DFT results

Mg2BeCd2Te5 in Cm, no. 8, S_{Te} (site 3 of 5), 1 out of 15 by DFT-r2SCAN -> substitution energy -0.92 eV
CoAgCu2 in P4/mmm, no. 123, (110) surface, film thickness 3.8 Å by DFT-PBE -> mean distance to the nearest neighbour 2.449 Å, distance between the film's outermost nuclei 2.220 Å, shortest distance between two atoms 2.312 Å
SnSi3 in P3m1, no. 156 by PET-OMAD-S (machine-learned potential) -> volume 23.2 Å³/atom
rock salt ScN in Fm-3m, no. 225 by DFT-PBEsol -> volume 11.1 Å³/atom; vs measured: volume = 11.39 Å³/atom (diffraction)